compound, space group, system, functional, result, measured
Mg3ZnO4, #25, +0.75% biaxial strain parallel to (010), PBEsol, lattice parameter a 3.518 Å; cell length b 4.208 Å; lattice constant c 6.070 Å; mass density 3.739 g/cm³; average distance from each atom to its closest neighbor 2.022 Å; minimum first-shell distance around O 2.015 Å, -
Na2PtO2, Immm, -2.4% biaxial strain in the (001) plane, PBE, lattice parameter a 3.098 Å; cell length b 4.531 Å; lattice constant c 9.765 Å; mass density 6.615 g/cm³; average distance from each atom to its closest neighbor 2.153 Å; minimum first-shell distance around O 2.059 Å, "Na2PtO2 (Immm): a = 3.119, b = 4.585, c = 9.588 Å (diffraction, on the paper's own axes)"
Ru2SnSeS2, #7, +2% biaxial strain parallel to (010), PBE, lattice parameter a 6.348 Å; cell length b 6.032 Å; lattice constant c 6.330 Å; mass density 6.868 g/cm³; average distance from each atom to its closest neighbor 2.393 Å; minimum first-shell distance around Ru 2.271 Å, -
SnGe3O8, Cmmm, -1.5% uniaxial strain along [001], PBE, lattice parameter a 6.460 Å; cell length b 6.545 Å; lattice constant c 5.909 Å; mass density 6.175 g/cm³; average distance from each atom to its closest neighbor 1.915 Å; minimum first-shell distance around Sn 2.033 Å, -
SrCoCO2, #123, -, PBE, lattice parameter a 4.098 Å; lattice constant c 3.545 Å; mass density 5.315 g/cm³; average distance from each atom to its closest neighbor 2.071 Å, -
alpha-Co, #194, uniaxial [0001] strain of +1%, PBEsol, lattice parameter a 2.448 Å; lattice constant c 4.002 Å; mass density 9.421 g/cm³; average distance from each atom to its closest neighbor 2.448 Å; minimum first-shell distance around Co 2.448 Å; maximum first-shell Co–neighbour separation r_max 2.450 Å, "unstrained Co (P63/mmc): a = 2.51, c = 4.09 Å; unstrained Co (hexagonal, P63/mmc): density = 8.9 g/cm³ (298 K)"
Pr2CuS4, #139, -, PBEsol, lattice parameter a 4.347 Å; lattice constant c 14.92 Å; mass density 5.579 g/cm³; average distance from each atom to its closest neighbor 2.489 Å, -
CdHgSTe, #123, at 4.5 GPa, PBEsol, lattice parameter a 3.976 Å; lattice constant c 5.702 Å; mass density 8.706 g/cm³; average distance from each atom to its closest neighbor 2.812 Å; minimum first-shell distance around Hg 2.812 Å; maximum first-shell Hg–neighbour separation r_max 2.851 Å, -
Ba2GdTl10In, #71, -, PBE+U, lattice parameter a 4.931 Å; cell length b 12.69 Å; lattice constant c 14.49 Å, -
WMoSeSTe2, #156, uniaxial [11-20] strain of -1.6%, rev-vdW-DF2, lattice parameter a 3.377 Å; lattice constant c 13.35 Å; mass density 8.214 g/cm³; average distance from each atom to its closest neighbor 2.565 Å; minimum first-shell distance around Mo 2.432 Å; maximum first-shell Mo–neighbour separation r_max 2.732 Å, -
CsHClF, #46, -0.5% biaxial strain parallel to (010), PBEsol, lattice parameter a 8.284 Å; cell length b 6.934 Å; lattice constant c 6.656 Å; mass density 3.273 g/cm³; average distance from each atom to its closest neighbor 1.749 Å; minimum first-shell distance around F 1.030 Å, -
alpha-WB, -, uniaxial [001] strain of -3%, r²SCAN, lattice parameter a 3.160 Å; lattice constant c 16.40 Å; mass density 15.79 g/cm³; average distance from each atom to its closest neighbor 2.108 Å; minimum first-shell distance around B 1.893 Å; maximum first-shell B–neighbour separation r_max 1.893 Å, "unstrained WB (I41/amd): density = 15.2 g/cm³ (298 K); unstrained WB (α, MoB type, I41/amd): a = 3.115, c = 16.93 Å"